Simulation summary

| Compound | Symmetry | Case | Method | Remark | Result | experimental value |
|---|---|---|---|---|---|---|
| CuSr2LiO4 | P4/mmm, No. 123 | - | HSE | - | computed minimum direct energy gap 2.462 eV; directional harmonic mean hole mass ⟨1/m_h*⟩⁻¹ 0.989 m_e | - |
| C2H2N2Se | Pnma | - | r2SCAN+D3(BJ) | - | computed minimum direct energy gap 1.957 eV | - |
| Ge2SnS2Te | P3m1, No. 156 | - | TASK | - | computed minimum direct energy gap 1.036 eV | - |
| Hf2LaKO6 | P4/mmm, No. 123 | cell parameters taken from KLaTi2O6 | HSE | - | computed minimum direct energy gap 5.257 eV | - |
| Cd2SiTe4 | I-42m, No. 121 | cell parameters taken from Hg2SiTe4 | HSE | - | computed minimum direct energy gap 2.377 eV | - |
| HgGeO3 | R-3c, No. 167 | - | MN12-SX | - | computed minimum direct energy gap 1.511 eV; directional harmonic mean hole mass ⟨1/m_h*⟩⁻¹ 2.114 m_e | - |
| Ni4Zr3Sb2As2 | I-42m, No. 121 | - | B1WC | - | computed minimum direct energy gap 1.581 eV | - |
| rhombohedral potassium niobate | - | (10-10) plane strained biaxially by -2% | B3PW91 | - | computed minimum direct energy gap 4.229 eV | - |
| PbCaK2Cl6 | Fm-3m, No. 225 | - | PBEsol+D3(BJ) | - | computed minimum direct energy gap 4.163 eV | - |
| TiZrHf2O8 | C2/m, No. 12 | - | DD-r2SCANH | - | computed minimum direct energy gap 4.633 eV | - |
| ZrSn2S2Se4 | Cm | at 1 GPa | ωB97X | - | computed minimum direct energy gap 5.790 eV | - |
| C2H4O2SSe | Pc, No. 7 | - | HSE06+D3 | - | computed minimum direct energy gap 4.644 eV; directional harmonic mean hole mass ⟨1/m_h*⟩⁻¹ 1.675 m_e | - |
| Mg3HgZn4S8 | P3m1 | - | HSE | - | computed minimum direct energy gap 2.221 eV; directional harmonic mean hole mass ⟨1/m_h*⟩⁻¹ 0.593 m_e | - |
| WSSe | P-6m2 | - | GFN1-xTB (tight binding) | doubtful: it relaxed to a cell whose proportions differ from the given one's by over 8% | computed minimum direct energy gap 1.256 eV | WSSe (alloy, P63/mmc): optical gap = 1.77 eV (1 layer, micro-photoluminescence peak) |
| B4SbAsP2 | Pm, No. 6 | shear strain of +4.5% between the [010] and [001] directions | HSE | - | computed minimum direct energy gap 1.242 eV; directional harmonic mean hole mass ⟨1/m_h*⟩⁻¹ 0.315 m_e; ΔE vs. the undeformed cell 9.641 meV atom⁻¹; τ 5.091 GPa | - |
| PbGe3O8 | C2/m, No. 12 | - | GGA-PBEsol | - | computed minimum direct energy gap 0.330 eV | - |
| AgNaSe | Cmme, No. 67 | - | HSE | - | computed minimum direct energy gap 3.358 eV | - |
| Hf2Ca2S3O3 | Fmm2, No. 42 | cell parameters taken from Ca2Ti2S3O3 | GGA-PBEsol | - | computed minimum direct energy gap 2.063 eV | - |
| SnTa2O6 | C2/m, No. 12 | (001) plane strained biaxially by -2.4% | WC | - | computed minimum direct energy gap 2.756 eV | - |
| Al4GaSc3N8 | Cm, No. 8 | (010) plane strained biaxially by -2% | GW (G₀W₀@r2SCAN) | - | computed minimum direct energy gap 4.491 eV | - |
| In3NaSb2Te2 | P-4m2, No. 115 | cell parameters taken from AgIn3Sb2Te2 | GW (G₀W₀@HSE06) | - | computed minimum direct energy gap 1.351 eV | - |
| strontium zirconate (SrZrO3) | Cmcm, No. 63 | - | HSE | - | computed minimum direct energy gap 5.094 eV | - |
| LaNaTl2F6 | I4/m, No. 87 | - | HSE | - | computed minimum direct energy gap 5.143 eV; directional harmonic mean hole mass ⟨1/m_h*⟩⁻¹ 1.931 m_e | - |
| kesterite CZTS | - | (110) plane strained biaxially by +2.4% | HSE | - | computed minimum direct energy gap 1.371 eV | - |
| C10H15N3S8 | P1 | - | rVV10 | - | computed minimum direct energy gap 1.492 eV | - |
| wurtzite-derived β-copper gallium oxide | - | uniaxial ε_[001] = -2.4%, ε_⊥ = 0 | HSE | - | computed minimum direct energy gap 1.301 eV; median ħω of optical transitions 6.886 eV | unstrained CuGaO2 (Pna21): band gap = 1.47 eV (powder, diffuse reflectance absorption edge) |
| BiSb5Se6Te3 | P3m1 | - | HSE06+D3 | - | computed minimum direct energy gap 0.920 eV | - |
| Sc4Sr2BaO9 | R-3m, No. 166 | - | r²SCAN | - | computed minimum direct energy gap 3.369 eV | - |
| beta-vanadium pentoxide | - | (001) plane strained biaxially by +2% | rev-vdW-DF2 | - | computed minimum direct energy gap 1.649 eV | unstrained V2O5 (Pmmn): smallest direct gap = 2.3 eV (powder, diffuse reflectance) |
| zinc telluride (ZnTe) | Pnma, No. 62 | under 0.5 GPa | PBE0 | - | computed minimum direct energy gap 3.077 eV | ZnTe (zinc blende, F-43m) at ambient pressure: band gap = 2.25 eV |
| NbTaLi2O6 | Imm2, No. 44 | - | HSE | - | computed minimum direct energy gap 4.131 eV; directional harmonic mean hole mass ⟨1/m_h*⟩⁻¹ 1.548 m_e | - |
| C7H3ClN2O2 | P-1, No. 2 | under 3 GPa | r2SCAN+D3(BJ)-ATM | - | computed minimum direct energy gap 2.739 eV | - |